According to r²SCAN, the AlGaInN3(001) surface (P21) (9.8 Å thick) has a calculated VBM–CBM gap of 2.01 eV.
At the r2SCANh level, the (10-10) surface of K2TiF6 (P-3m1) (19.8 Å film) shows a calculated VBM–CBM gap of 6.54 eV.
At the GGA-PBEsol level, the Al3As2Sb(11-20) surface (P3m1) (8.3 Å thick) shows a calculated VBM–CBM gap of 0.81 eV.
In the lab, Ba2ZrTiO6 (alloy, Pm-3m) shows a band gap of 3.3 eV (diffuse reflectance). According to r2SCAN+D3(BJ)-ATM, Ba2ZrTiO6 (P4/mmm) has a calculated VBM–CBM gap of 2.71 eV.
As measured, InAs0.5Sb0.5 (alloy, zinc blende, F-43m) has a band gap of 0.11 eV (film, 5 K, magneto-infrared transmission). At the HSE level, the CuPt-ordered InAs0.5Sb0.5(11-20) surface (R3m) (6.7 Å thick) shows a calculated VBM–CBM gap of 0.75 eV.
According to PW91, NbTaNa2O6 (R-3) has a calculated VBM–CBM gap of 2.32 eV.
According to HSE06@PBE, GaCsS2-mC16 has a calculated VBM–CBM gap of 4.25 eV.
In the lab, GeO2 (P42/mnm) shows a band gap of 4.6 eV (rutile). At the DFT-LDA level, argutite (GeO2) shows a calculated VBM–CBM gap of 1.98 eV.
At the r²SCAN level, the (11-20) surface of Mg2ZnO3 (P-3m1) (7.5 Å film) shows a calculated VBM–CBM gap of 1.74 eV.
When TiSrO3 (Pm-3m) is measured, the band gap is 3.2 eV (powder, photoelectrochemical photocurrent spectrum). At the GGA-PBEsol level, TiSrO3 (P4mm) shows a calculated VBM–CBM gap of 1.82 eV.
In experiments on bulk CdSe (sphalerite, F-43m), the band gap is 1.7 eV (300 K, direct). At the HSE06@PBE level, the cubic CdSe(110) surface (F-43m) (8.8 Å thick) shows a calculated VBM–CBM gap of 2.07 eV.
According to DFT-LDA, a (10-10) slab of ZnTe (thickness of about 11 Å, with substitution of the outermost Te by Se) has a calculated VBM–CBM gap of 1.22 eV.
According to HSE06@PBE, matlockite-type PbFBr has a calculated VBM–CBM gap of 3.43 eV.
Experimentally, NbAs (I41md) has a band gap of 0 eV (metallic, no gap). At the optB88-vdW level, NbAs (I41md) shows a calculated VBM–CBM gap of 0.00 eV.
When GeSe (Pnma) is measured, the band gap is 1.26 eV (nanostructure, 4 layers, diffuse reflectance). According to HSE06@PBE, a sheet of α-GeSe (Pnma) (2 layers) has a calculated VBM–CBM gap of 1.41 eV.
Experimentally, Al2CdS4 (I-4) has a band gap of 3.94 eV (single crystal, 85 K, transmittance and reflectance). According to LAK, defect chalcopyrite Al2CdS4 (I-4) has a calculated VBM–CBM gap of 3.94 eV.
At the WC level, ordered Ge0.75Sn0.25 (P3m1) shows a calculated VBM–CBM gap of 0.00 eV.
According to GGA-PBEsol, Al2TiLa3O9 (P-3m1) has a calculated VBM–CBM gap of 0.00 eV.
Experiment gives NbAs2 (C2/m) a band gap of 0 eV (a metal, no gap). According to DFT-LDA, NbAs2 (C2/m) has a calculated VBM–CBM gap of 0.00 eV.
At the revPBE+D3(BJ) level, Cs6OBr3Cl (R-3c) shows a calculated VBM–CBM gap of 2.32 eV.
At the GGA-PBEsol level, the CSi7(11-20) surface (R3m) (3.7 Å thick) shows a calculated VBM–CBM gap of 0.66 eV.
At the optB88-vdW level, ZrGeSi (Fdd2) shows a calculated VBM–CBM gap of 0.00 eV.
Experimentally, bulk AlAs (F-43m) has a band gap of 2.17 eV (indirect, approximate). At the HSE level, the zinc-blende AlAs(110) surface (4.0 Å thick) shows a calculated VBM–CBM gap of 2.75 eV.
According to GGA-PBE, AlCuSSe (Cc) has a calculated VBM–CBM gap of 1.25 eV.